Calculated properties

Q: What does DFT (PBEsol) give for a gold atom occupying a nickel lattice site (site 2 of 4) in MnFe₂Ni₉ (P4/mmm, no. 123) (5.56% Au substitution)?
A: The density of states N(E) averaged over approximately E_F ± 0.4 eV is 0.796 states/eV per atom, the spin polarisation of the electronic states near the Fermi level is -41.38 %, the total spin magnetic moment of the cell is 28.4 μB and the maximum local spin moment is 3.373 μB.

Q: What does PBE+D3(BJ) give for a zincblende magnesium selenide(110) slab (10.5 Å thick)?
A: The ionization potential is 6.16 eV.

Q: What does DFT (PBEsol) give for a Hf₂NbTi₂C₅(010) slab (Imm2, no. 44) (6.7 Å thick)?
A: The γ_surf is 1.81 J m⁻².

Q: What does HSE06@PBE give for the (11-20) surface of CdZn2Te3 (P3m1) (6.7 Å film)?
A: The computed lowest direct band-gap energy E_dir is 2.347 eV.

Q: What does DFT (PBEsol) give for a ruthenium atom occupying an iron lattice site in filled skutterudite LaFe₄Sb₁₂ (25% Ru substitution) (remark: doubtful)?
A: The density of states N(E) averaged over approximately E_F ± 0.4 eV is 0.347 states/eV per atom and the spin polarisation of the electronic states near the Fermi level is -24.18 %.

Q: What does PBE+D3(BJ) give for the (001) surface of CuZn2As2O8 (P-1) (12.6 Å film)?
A: The ionization potential is 7.69 eV.

Q: What does DFT (PBEsol) give for rock-salt InN (Fm-3m)?
A: The volume per atom is 12.6 Å^3/atom.
When InN (P63mc) is measured, the volume is 15.39 Å³/atom (diffraction).

Q: What does DFT (PBEsol) give for an antimony atom occupying a titanium lattice site in HfZr₂TiO₈ (I-4, no. 82) (1/4 substitution)?
A: The ΔE_sub is 6.38 eV.

Task: estimate the GFN1-xTB (tight binding) result for an antimony atom occupying a germanium lattice site (site 3 of 5) in ordered Ge₀.₃₁₂₅Si₀.₆₈₇₅ (Pm, no. 6) (1/10 substitution).
Answer: computed energy gap between occupied and unoccupied states 0.000 eV

Q: What does DFT (PBEsol) give for Br substituting for Se in a sheet of WSSe (1 in 12)?
A: The lattice parameter a is 3.203 angstrom, the z_max − z_min of the atomic positions is 3.368 angstrom, the average distance from the dopant site to its 3 nearest neighbors is 2.620 angstrom and the relative variation of the area per atom is -0.296 %.

Q: What does DFT (r2SCAN) give for a face-centered cubic palladium(001) slab (7.8 Å thick)?
A: The density of states N(E) averaged over approximately E_F ± 0.2 eV is 1.998 states/eV per atom.

Task: estimate the PBE+D3 result for a calcium nitride bromide(11-20) slab (R-3m, no. 166) (3.7 Å thick).
Answer: computed lowest direct band-gap energy E_dir 1.270 eV

Task: estimate the r2SCAN+rVV10 result for a sheet of Al2TeSe (R3m) (3 layers) (remark: doubtful).
Answer: ionization potential 5.25 eV

Task: estimate the DFT-LDA result for a vacancy-ordered double perovskite cesium tellurium iodide(111) slab (20.1 Å thick).
Answer: ionization potential 5.89 eV

Q: What does PET-OMAD-S (machine-learned potential) give for the (001) surface of MgC2 (I4/mmm) (5.6 Å film)?
A: The γ_surf is 1.06 J m⁻².

Q: What does LDA (VWN) give for a tantalum atom occupying a scandium lattice site in CsCl-type ScAl (1/16 substitution)?
A: The density of states N(E) averaged over approximately E_F ± 0.4 eV is 0.594 states/eV per atom.

Q: What does DFT (r2SCAN) give for an ordered NbAs₀.₇₅P₀.₂₅(010) slab (Cm, no. 8) (5.1 Å thick)?
A: The γ_surf is 2.51 J m⁻².

Q: What does DFT (PBEsol) give for ordered Si₀.₅Ge₂.₅N₄ (I-4, no. 82)?
A: The static dielectric constant κ is 11.7.

Q: What does DFT-LDA give for a zinc atom occupying an indium lattice site (site 1 of 2) in ordered Ga₀.₅In₀.₅As (P3m1, no. 156) (1/8 substitution)?
A: The lattice parameter a is 4.062 angstrom, the c lattice constant is 13.52 angstrom, the average distance from the dopant site to its 4 nearest neighbors is 2.397 angstrom and the ΔV/V (per-atom volumes) is -2.090 %.

Task: estimate the DFT (r2SCAN) result for a zinc atom occupying a gallium lattice site (4-fold site) in Ga₃Te₄ (Fd-3m, no. 227) (8.33% Zn substitution).
Answer: density of states N(E) averaged over approximately E_F ± 0.4 eV 0.255 states/eV per atom

Task: estimate the DFT (PBE) result for α-alane (aluminum hydride).
Answer: volume per atom 8.6 Å^3/atom
In experiments on AlH3 (Pnnm), the volume is 9.52 Å³/atom (293 K, diffraction).

Q: What does DFT (r2SCAN) give for a sheet of VOCl (Pmmn) (2 layers)?
A: The magnetic moment per atom is 0.67 μB/atom.

Q: What does PBE+D3(BJ) give for MgZnCl4 (P2/m)?
A: The bulk elastic modulus is 24 GPa.

Task: estimate the PBE+D3(BJ) result for a sheet of 3R-Nb₂CS₂ (3-layer-thick film).
Answer: WF 5.54 eV

Q: What does DFT (PBE) give for an YVSi₂(010) slab (Pmc2₁, no. 26) (5.4 Å thick)?
A: The nearest-neighbor distance averaged over all atoms is 2.555 angstrom, the film thickness (nucleus to nucleus) is 4.139 angstrom and the shortest interatomic distance d_min is 2.409 angstrom.

Q: What does r2SCAN+D4 give for an Au₃CuIn₂(110) slab (P4mm, no. 99) (7.5 Å thick)?
A: The WF is 4.49 eV.

Q: What does r2SCAN+rVV10 give for MnP-type nickel monosilicide?
A: The density of states N(E) averaged over approximately E_F ± 0.2 eV is 0.244 states/eV per atom.

Task: estimate the DFT (PBEsol) result for Ga₂InN₃ (P-3m1, no. 164).
Answer: lattice parameter a 3.084 angstrom and c lattice constant 7.589 angstrom

Task: estimate the DFT (PBE) result for Pb₁₂S₁₀TeSe (C2/m, no. 12).
Answer: mass density 7.450 g/cm3, nearest-neighbor distance averaged over all atoms 3.006 angstrom, lattice parameter a 14.87 angstrom, lattice parameter b 8.584 angstrom, c lattice constant 12.88 angstrom and conventional-cell β 125.2 degrees

Task: estimate the r2SCAN+D3(BJ) result for a GaAl₂(100) slab (C2/m, no. 12) (7.0 Å thick).
Answer: WF 3.96 eV

Q: What does WC give for a sheet of Nb₂STe₂Se?
A: The computed band gap is 0.00 eV.

Task: estimate the DFT (PBE) result for an ordered KBr₀.₅I₀.₅(110) slab (P4/mmm, no. 123) (11.9 Å thick).
Answer: nearest-neighbor distance averaged over all atoms 3.494 angstrom, film thickness (nucleus to nucleus) 9.456 angstrom and shortest interatomic distance d_min 3.375 angstrom